First-principles data

- tetragonal ScInP<sub>2</sub> (scandium indium phosphide) (space group P4/mmm): r2SCAN meta-GGA D(E) averaged from about 0.2 eV below to about 0.2 eV above E<sub>F</sub> 0.287 states/eV per atom, Fermi velocity averaged over the Fermi surface 5.539 10⁵ m/s
- LaB6 (space group Pm-3m): rSCAN cell volume per atom 10.2 A^3/atom; vs experiment: volume = 10.26 Å³/atom (diffraction)
- Sb4STe5 (space group Pm), +3% uniaxial strain along [001]: PBE+D3(BJ) cell volume per atom 30.8 A^3/atom
- orthorhombic SnGe<sub>2</sub>N<sub>4</sub> (space group Imma): PBE0@PBE calculated E<sub>g</sub>^dir 2.242 eV
- Rb4GaNbF12 (space group P-3m1): PET-MAD-S 1.6 (machine-learned potential) single-crystal elastic constant C44 7.69 GPa
- La2Si2O7 (space group P21/m), +1.5% biaxial strain in the (001) plane, other dimensions held: r2SCAN meta-GGA lowest q = 0 optical phonon frequency ν<sub>opt</sub> (minus sign if imaginary) 59.00 cm^-1, one-third of the trace of the high-frequency dielectric tensor 3.118, long-wavelength index of refraction (isotropic average) 1.766; vs experiment: unstrained La2Si2O7 (phase not stated): refractive index = 1.752 (at 589 nm, least principal value)
- Sn (space group Ia-3): TPSS cell volume per atom 32.4 A^3/atom; vs experiment: Sn (I41/amd): volume = 27.05 Å³/atom (diffraction)
- rhombohedral ordered Sn<sub>0.125</sub>Ge<sub>0.75</sub>Si<sub>0.125</sub> (space group R3m), (11-20) in-plane biaxial strain of -1%: PET-OMAD-S (machine-learned potential) total energy per atom referenced to zero strain 1.916 meV per atom, half-trace of the in-plane stress tensor (compression negative) -1.284 GPa
- tetragonal TaWGeSi<sub>3</sub> (space group P4mm), +4.5% shear, axes [100] and [001]: DFT (PBE) (remark: doubtful: it includes the strain energy of another functional's geometry) total energy per atom referenced to zero strain 18.46 meV per atom
- rhombohedral GaInO<sub>3</sub> (gallium indium oxide) (space group R3c): HSE06@PBE calculated electronic band gap 2.97 eV; vs experiment: GaInO3 (β-Ga2O3 type, C2/m): band gap = 3.3 eV (approximate)
- orthorhombic ordered Si<sub>0.125</sub>Ge<sub>0.875</sub> (space group Pmm2): DFT (PBE) ΔE<sub>f</sub> 0.03 eV/atom
- 2H-AlP: DFT (PBEsol) lowest q = 0 optical phonon frequency ν<sub>opt</sub> (minus sign if imaginary) 97.85 cm^-1, one-third of the trace of the high-frequency dielectric tensor 8.406; vs experiment: AlP (F-43m): electronic permittivity = 7.5 (300 K)
- monoclinic Pb<sub>9</sub>Si<sub>7</sub> (lead silicide) (space group Cm): LAK (remark: doubtful: it includes the strain energy of another functional's geometry) ΔE<sub>f</sub> 0.45 eV/atom
- orthorhombic ordered TiGa<sub>0.25</sub>Al<sub>0.75</sub> (space group Pmmm), (010) in-plane biaxial strain of +1%: DFT (PBE) (remark: doubtful) total energy per atom referenced to zero strain 2.312 meV per atom
- trigonal Ga<sub>2</sub>InBAs<sub>4</sub> (space group P3m1): PET-OMat-S (machine-learned potential) single-crystal elastic constant C11 96.42 GPa, single-crystal elastic constant C12 43.93 GPa, single-crystal elastic constant C13 33.72 GPa, single-crystal elastic constant C33 151.6 GPa, single-crystal elastic constant C44 -26.62 GPa
- Al4PAs3 (space group Cm), -2.25% biaxial strain in the (001) plane: DFT (PBEsol) lowest q = 0 optical phonon frequency ν<sub>opt</sub> (minus sign if imaginary) 64.60 cm^-1, one-third of the trace of the high-frequency dielectric tensor 9.217, long-wavelength index of refraction (isotropic average) 3.036
- MoSTe, two-dimensional crystal: PET-OMat-S (machine-learned potential) mean in-plane stiffness (2D Young's modulus) 95.12 N/m
- rhombohedral KLaO<sub>2</sub> (potassium lanthanum oxide) (space group R-3m): DFT (PBEsol) calculated electronic band gap 3.75 eV
- KI (space group Pm-3m): PW91 cell volume per atom 40.6 A^3/atom; vs experiment: KI (Fm-3m): volume = 43.78 Å³/atom (diffraction)
- rhombohedral YNbC<sub>2</sub> (yttrium niobium carbide) (space group R-3m): r2SCAN meta-GGA (remark: doubtful: it includes the strain energy of another functional's geometry) ΔE<sub>f</sub> -0.62 eV/atom
- rocksalt InN: PET-OMat-S (machine-learned potential) compression modulus 150 GPa; vs experiment: bulk modulus = 163 GPa (rock-salt, high-pressure phase, zero-pressure value, energy-dispersive XRD)
- beta-Pd<sub>3</sub>Mg: DFT (PBEsol) cell volume per atom 14.9 A^3/atom
- NaLaHf2O6 (space group Fm-3m): PBE0@PBE calculated E<sub>g</sub>^dir 5.648 eV
- Cd4SSeTe2 (space group P2/m): PET-MAD-S 1.6 (machine-learned potential) Hill shear modulus 26.79 GPa, E<sub>VRH</sub> 69.87 GPa
- trigonal Te, (10-10) in-plane biaxial strain of +1.5%, no out-of-plane cell relaxation: PBE+D3(BJ) lowest q = 0 optical phonon frequency ν<sub>opt</sub> (minus sign if imaginary) 78.43 cm^-1
- NbCrSi (space group P-62m): DFT (PBE) ΔE<sub>f</sub> -0.51 eV/atom
- Ge3SSeTe (space group P3m1): DFT (PBE) ΔE<sub>f</sub> -0.16 eV/atom
- monoclinic Hf<sub>3</sub>SiO<sub>8</sub> (space group C2/m): DFT (PBEsol) mean Hf-site bond distance (CN = 6) 2.082 Å
- VOBr, sheet, +1.5% biaxial strain in its plane: DFT-LDA WF 4.92 eV
- cubic Na<sub>2</sub>KAlF<sub>6</sub> (sodium potassium aluminum fluoride) (space group Fm-3m): DFT (PBEsol) a-axis lattice constant 8.445 Å, density 2.493 g/cm3, mean nearest-neighbour (NN) spacing 2.107 Å
- monoclinic La<sub>2</sub>ScGaO<sub>6</sub> (lanthanum scandium gallium oxide) (space group P2<sub>1</sub>/c): DFT (PBEsol) (remark: doubtful) CBM effective mass 1.60 m_e
- triclinic Li<sub>3</sub>LuV<sub>4</sub>O<sub>12</sub> (lithium lutetium vanadium oxide) (space group P1): r2SCAN meta-GGA largest local spin magnetic moment μ<sub>spin</sub> 0.930 Bohr magnetons